Calculated properties

Calculations on Pd3Pt2Sb2 (C2/m, No. 12) with hybrid DFT (HSE06) yield a calculated Eg^SOC of 0.00 eV. With r2SCAN+rVV10, we obtain for RbLa2Br6 (C2/m) a formation energy relative to the convex hull of 43 meV atom⁻¹, a cohesive energy per atom of 4.16 eV per atom and a density of 4.71 g/cm³. Calculations on Hf5MnCo6 (Immm, No. 71) with DFT (r2SCAN) yield a site-resolved magnetic moment (Mn) of 3.82 μB. With r2SCAN+U, we obtain for Ag3MnF6 (P21/c, No. 14) a 4d-projected electron count per Ag site in the occupied bands of 9.9, an Ag 4d-band center vs. VBM (occupied states) of -1.43 eV, a 3d-projected electron count per Mn site in the occupied bands of 4.8, a Mn 3d-band center vs. VBM (occupied states) of -4.24 eV, a 2p-projected electron count per F site in the occupied bands of 5.7 and a F 2p-band center vs. VBM (occupied states) of -4.59 eV. With r2SCAN+rVV10, we obtain for Rb2Pt3S4 (Fmmm, No. 69) a valence-band separation Ev1 − Ev2 of 0.39 eV. Calculations on CuSe2Br6 (P-1) with r2SCAN+rVV10 yield a formation energy from the elements of -0.20 eV per atom. With DFT (r2SCAN), we obtain for V4W2Al3 (P-1, No. 2) a resistivity × MFP, worst axis of 22.1 ×10⁻¹⁶ Ω m². Calculations on Hf3NbZn12 (P4/mmm, No. 123) with DFT (r2SCAN) yield a reflectance at 450 nm of 41 %, a reflectance at 550 nm of 41 %, a reflectance at 633 nm of 50 % and a reflectance at 650 nm of 51 %. With r2SCAN+SOC, we obtain for K2Sn(BO3)2 (R-3m) a spin-splitting energy ΔE (VB) of 0.00 meV, a k-linear spin-splitting coefficient of the valence band of 0.00 eV Å, a SOC-induced conduction-band spin splitting of 0.00 meV and a spin-splitting parameter α of the conduction band of 0.00 eV Å. With r2SCAN shifted to the HSE06 gap, we obtain for Sr2CuF6 (Cmce, No. 64) a real part of the refractive index for E ∥ a at 589 nm of 1.46, a refractive index for 589 nm light polarised parallel to the b-axis of 1.45 and a refractive index for 589 nm light polarised parallel to the c-axis of 1.45. With r2SCAN+SOC, we obtain for Ca3AsBr2Cl (P4/mmm) a valence-band ΔSO of 0.22 eV, a spin-splitting energy ΔE (VB) of 0.00 meV, a k-linear spin-splitting coefficient of the valence band of 0.00 eV Å, a SOC-induced conduction-band spin splitting of 0.00 meV and a spin-splitting parameter α of the conduction band of 0.00 eV Å. With r2SCAN+U, we obtain for CoFe(PO4)2 (P21/m, No. 11) a G-modulus of 54.6 GPa, a tensile modulus of 126 GPa, a Poisson ratio (ν) of 0.16, a density of 3.72 g/cm³, a bulk modulus of 60.0 GPa and a universal anisotropy index (5G_V/GR + KV/KR − 6) of 0.29. Calculations on Pd8Ga2Ge (C2/m, No. 12) with DFT (r2SCAN) yield an average volume of palladium atoms by Bader partitioning of 16.5 Å³, an average volume of gallium atoms by Bader partitioning of 11.1 Å³ and an average volume of germanium atoms by Bader partitioning of 12.5 Å³. Calculations on C16H14N2S3 (P-1, No. 2) with r2SCAN+rVV10 yield an effective electron mass at 25° to the [110] direction of 4.2 m_e, an effective electron mass at 23° to the [1−1−1] direction of 5.9 m_e and an effective electron mass at 11° to the [101] direction of 18 m_e. With r2SCAN+rVV10, we obtain for LuICl2 (C2/m) an unsigned quadrupole coupling constant (QCC) of I of 279 MHz, a max. NQR freq. (I) of 83.4 MHz, a chlorine electric field gradient (Vzz) of -4.60 ×10²¹ V/m², a η of the EFG at Cl of 0.56, an unsigned quadrupole coupling constant (QCC) of Cl of 9.09 MHz and a max. NQR freq. (Cl) of 4.77 MHz. Calculations on ThPuBr6 (R-3, No. 148) with r2SCAN+rVV10 shifted to the HSE06 gap yield a no(589 nm) of 1.74 and a refractive index for 589 nm light polarised parallel to the c-axis of 1.95. Calculations on SnS (R3m) with hybrid DFT (HSE06) yield a calculated Eg (direct) of 0.28 eV, a calculated Eg^SOC of 0.16 eV and a calculated minimum direct band gap with spin-orbit coupling of 0.16 eV. When SnS (Pnma) is measured, the band gap is 1.06 eV (single crystal, 300 K, indirect, XPS and IPES). When SnS (orthorhombic puckered-layer (Pmcn), Pnma) is measured, the smallest direct gap is 1.28 eV (300 K, polarized reflection/transmission). Calculations on Ca2Ni12Si7 (P-6, No. 174) with DFT (r2SCAN) yield a V/N of 12.6 A^3/atom. With DFT (r2SCAN), we obtain for CaPd2Al3 (Cmcm) a real part of the dielectric function at 633 nm of -2.7 and an ε″(633 nm) of 14. Calculations on ZrMnGa5 (P4/mmm, No. 123) with DFT (r2SCAN) yield an electronic density of states at the Fermi level N(EF) of 0.27 per eV per atom. Calculations on Cr2Ni9Ir (P-1, No. 2) with DFT (r2SCAN) yield a 3d-projected electron count per Cr site in the occupied bands of 5.1, a normalized first moment of the occupied Cr 3d projected density of states about EF of -2.35 eV, a 3d-projected electron count per Ni site in the occupied bands of 8.8, a normalized first moment of the occupied Ni 3d projected density of states about EF of -2.19 eV, a 5d-projected electron count per Ir site in the occupied bands of 8.0 and a normalized first moment of the occupied Ir 5d projected density of states about EF of -3.80 eV. With DFT (r2SCAN), we obtain for Pd4PtAu7 (P-3m1, No. 164) a formation energy from the elements of -0.05 eV per atom. With r2SCAN+U+rVV10, we obtain for KTl3Co2Cl8 (P-3m1, No. 164) an unsigned quadrupole coupling constant (QCC) of Co of 13.9 MHz and a max. NQR freq. (Co) of 2.98 MHz. With r2SCAN+rVV10, we obtain for RbZnScSe3 (Cmcm, No. 63) a formation energy from the elements of -1.54 eV per atom.